Calculated properties

## TaGa [Cmmm]
r2SCAN+rVV10 results
mean atomic volume: 16.2 Å3/atom

## TiSi4C5 [P3m1]
SCAN+rVV10 results
mean atomic volume: 10.8 Å3/atom

## Zr6CdAg [Pm-3]
r2SCAN results
mean atomic volume: 21.7 Å3/atom

## FeSb<sub>2</sub> [I4/mcm]
PBEsol results
mean atomic volume: 19.1 Å3/atom
lab value: FeSb2 (Pnnm): volume 20.32 Å³/atom (diffraction)

## Ba [Im-3m], -3% biaxial strain in the (001) plane
HSEsol results
mean atomic volume: 61.6 Å3/atom
lab value: unstrained Ba (Im-3m): volume 62.50 Å³/atom (5 K, diffraction)

## Ga3Al2N4P [R3m], -1% biaxial strain in the (10-10) plane
PBEsol results
mean atomic volume: 12.3 Å3/atom

## CuAu-type GaInAs<sub>2</sub>
BLYP results
mean atomic volume: 28.3 Å3/atom

## Cd<sub>2</sub>Rh<sub>3</sub>Sb [P-3m1]
PBEsol results
mean atomic volume: 16.1 Å3/atom

## W [Im-3m], +2.25% uniaxial strain along [110]
OFR2 results
mean atomic volume: 15.9 Å3/atom
lab value: unstrained W (Im-3m): volume 15.85 Å³/atom (298 K, diffraction)

## SrBaGe<sub>4</sub>Sb<sub>4</sub> [P2/m]
rVV10 results
mean atomic volume: 30.9 Å3/atom

## Cd<sub>3</sub>Mg<sub>3</sub>Se<sub>5</sub>Te [P3m1], uniaxially strained by -1.6% along [0001]
HSE06 results
mean atomic volume: 28.5 Å3/atom

## BaO<sub>4</sub>IBr [Aea2]
vdW-DF-C09 results
remark: doubtful: it relaxed to a cell whose proportions differ from the given one's by over 8%
mean atomic volume: 19.0 Å3/atom

## AgPd<sub>3</sub>Zr<sub>2</sub> [P4mm]
r2SCAN+SOC results
mean atomic volume: 17.6 Å3/atom

## Mg<sub>2</sub>YSbO<sub>6</sub> [R3]
PBEsol results
mean atomic volume: 11.7 Å3/atom

## HgSn<sub>3</sub>Pb<sub>2</sub>Se<sub>6</sub> [Cm]
r2SCAN results
mean atomic volume: 28.7 Å3/atom

## Au<sub>2</sub>P<sub>2</sub>Se<sub>3</sub>S [Cm]
r2SCAN+D3(BJ) results
mean atomic volume: 23.8 Å3/atom

## AuAgCs<sub>2</sub>Te<sub>2</sub> [P-6m2]
PBEsol results
mean atomic volume: 35.7 Å3/atom

## PtMoTi<sub>2</sub> [P4/mmm]
AM05 results
mean atomic volume: 15.2 Å3/atom

## CuAu<sub>5</sub> [P4/mmm]
r2SCAN+rVV10 results
mean atomic volume: 16.3 Å3/atom

## CdPt<sub>2</sub>Mg [I4/mmm]
optB88-vdW results
mean atomic volume: 16.7 Å3/atom

## FeLaGe<sub>3</sub> [I4mm]
SevenNet-0 (machine-learned potential) results
mean atomic volume: 19.1 Å3/atom
lab value: volume 19.01 Å³/atom (295 K, diffraction)

## Sr<sub>3</sub>BaO<sub>4</sub> [Pm-3m], -1% biaxial strain parallel to (001)
HISS results
mean atomic volume: 17.8 Å3/atom

## V2Ni [Fmmm]
HSE06 results
mean atomic volume: 12.0 Å3/atom

## ZnRbCsSe [F-43m]
PBEsol+D3(BJ) results
mean atomic volume: 32.5 Å3/atom

## TaNbAsSb [Pmm2]
HSE06 results
mean atomic volume: 19.0 Å3/atom

## VGaO<sub>4</sub> [I-4]
GAM results
mean atomic volume: 20.2 Å3/atom

## AlCdSbS [R3m]
HSE06 results
mean atomic volume: 27.3 Å3/atom

## Sn2Si2Ge [R3m], -0.8% uniaxial strain along [0001]
HSE06 results
mean atomic volume: 26.1 Å3/atom

## Al<sub>4</sub>As<sub>3</sub>Sb [Pmm2], at 3 gigapascals
GFN1-xTB (tight binding) results
mean atomic volume: 21.7 Å3/atom

## Rh<sub>3</sub>Pt [Pm-3m]
HSE12s results
mean atomic volume: 13.8 Å3/atom

## CdZnO<sub>2</sub> [P4/mmm]
vdW-DF2 results
mean atomic volume: 12.9 Å3/atom

## wurtz-stannite CdAg<sub>2</sub>SiS<sub>4</sub>, +1.2% biaxial strain parallel to (010)
PBEsol results
mean atomic volume: 21.7 Å3/atom